Within optPBE-vdW, beta-InSe [P63/mmc] is found to have a calculated band gap of 0.22 eV. Experimentally, it has a band gap of 1.27 eV (300 K, optical absorption).
Within rev-vdW-DF2, CrPt$_{4}$Zn [P4/mmm] (remark: not the ground state; doubtful: it includes the strain energy of another functional's geometry) is found to have a formation energy of -0.29 eV per atom.
W$_{4}$IrPt$_{3}$ [Fmm2] (-0.8% [010] uniaxial strain) was studied in PBEsol, where its calculated band gap equals 0.00 eV.
Within PBEsol, SrTa$_{2}$V$_{2}$O$_{11}$ [Cm] is found to have a formation energy of -2.81 eV per atom.
SrP$_{3}$ [C2/m] (pressurized to 2 GPa) was studied in WC, where its volume equals 20.7 Å³ per atom.
RbPb$_{2}$F$_{5}$ [I4/mmm] was studied in HSE06, where its calculated band gap equals 4.97 eV.
Within PET-MAD-S 1.6 (machine-learned potential), Cu$_{4}$Zn$_{5}$ [I4/mmm] (remark: doubtful: it relaxed to a cell whose proportions differ from the given one's by over 8%) is found to have a bulk modulus of 110 GPa.
Within r²SCAN+D4, C7H6N4Te [P-1] is found to have a lowest optical phonon at the zone centre (negative if imaginary) of 20.56 cm⁻¹, a mean electronic relative permittivity of 3.399 and a long-wavelength refractive index (mean over directions) of 1.844.
Within r2SCAN, Lu$_{3}$O$_{4}$At [P4/mmm] is found to have a mean electron effective mass of 0.71 electron masses.
Within r²SCAN+D3(BJ)-ATM, C$_{2}$H$_{6}$N$_{10}$S$_{2}$ [P$\bar{1}$] (pressurized to 4.5 GPa) is found to have a volume of 9.1 Å³ per atom.
Within HISS, TaMo$_{3}$Se$_{6}$Te$_{2}$ [Cm] (-2% [100] uniaxial strain) is found to have a calculated band gap of 0.00 eV.
Within r2SCAN, Zr$_{3}$AlN [Cmcm] (+1.5% [001] uniaxial strain) is found to have a volume of 17.6 Å³ per atom.
Within MACE-MPA-0 (machine-learned potential), HfTa$_{3}$Zr$_{4}$ [Cmmm] is found to have a bulk modulus of 93 GPa.
Within r²SCAN+rVV10, tetragonal TiRh is found to have a volume of 14.7 Å³ per atom. When it is measured, the volume is 14.95 Å³/atom (diffraction).
Within PBEsol, Ti$_{2}$V$_{4}$MoWC$_{4}$ [Cm] is found to have a density of states within about 0.4 eV of the Fermi level of 0.601 states/eV per atom.
Zn$_{2}$Ta$_{3}$O$_{8}$ [C2/m] was studied in MS-PBEl, where its density of states within about 0.4 eV of the Fermi level equals 0.290 states/eV per atom.
Co$_{3}$Pt$_{2}$Cu [C2/m] was studied in SevenNet-0 (machine-learned potential), where its volume equals 12.8 Å³ per atom.
Within BLYP, TiP [Fm$\bar{3}$m] (in the ScP lattice) is found to have a density of states within about 0.2 eV of the Fermi level of 1.039 states/eV per atom, a mean Fermi velocity of 3.627 10⁵ m/s, a shear modulus (Hill average) of 44.21 GPa, a Young's modulus (Hill average) of 102.7 GPa, an elastic constant C11 of 103.2 GPa and an elastic constant C12 of 24.17 GPa.
YCdAsO [P4/nmm] was studied in TASK, where its hole mass (harmonic mean over directions) equals 0.430 m_e.
Within r2SCAN, MgCdZn$_{2}$O$_{4}$ [P3m1] is found to have a formation energy of -1.82 eV per atom.
Within MACE-MPA-0 (machine-learned potential), In$_{3}$Al$_{3}$P$_{5}$Sb [P3m1] is found to have a volume of 24.7 Å³ per atom.
Within MACE-MPA-0 (machine-learned potential), Hf$_{5}$Zn$_{3}$ [P4/mmm] is found to have an elastic constant C44 of 88.96 GPa, a Poisson's ratio (Hill average) of 0.327, a longitudinal speed of sound in a polycrystal of 3.824 km/s, a transverse speed of sound in a polycrystal of 1.938 km/s and an elastic Debye temperature of 241.2 K.
Sr [Im-3m] (-1.5% biaxial strain in the (111) plane) was studied in WC, where its density of states within about 0.2 eV of the Fermi level equals 1.284 states/eV per atom and its mean Fermi velocity equals 2.623 10⁵ m/s.
Within rVV10, C$_{6}$H$_{16}$Al$_{2}$Cl$_{4}$N$_{2}$ [P$\bar{1}$] (+0.5% [010] uniaxial strain) is found to have an energy relative to the unstrained cell of 0.020 meV/atom and a uniaxial stress, positive in tension of 0.110 GPa.